Calculated properties

NaNi3O6 (space group C2/m) by r2SCAN -> atomic volume 11.5 Å^3/atom
Ba3ClF5 (space group Amm2) by PBE -> atomic volume 20.0 Å^3/atom
Tl2LaBr5 (space group Pnma) by r²SCAN+rVV10 -> atomic volume 32.0 Å^3/atom
Rb2Se3 (space group Cmc2_1) by r²SCAN+rVV10 -> atomic volume 33.0 Å^3/atom; vs experimental value: volume = 34.02 Å³/atom (diffraction)
LiCrO2 (space group P6_3mc) by r²SCAN+U -> atomic volume 8.8 Å^3/atom; vs experimental value: LiCrO2 (R-3m): volume = 8.76 Å³/atom (diffraction)
RbGaZrF6 (space group Cmcm) by r2SCAN -> atomic volume 17.1 Å^3/atom
Li2Ca5B2N6 (space group P2/m) by r2SCAN -> atomic volume 13.6 Å^3/atom
Sr4Zn2Sn3N8 (space group P-3m1) by r²SCAN+rVV10 -> atomic volume 14.0 Å^3/atom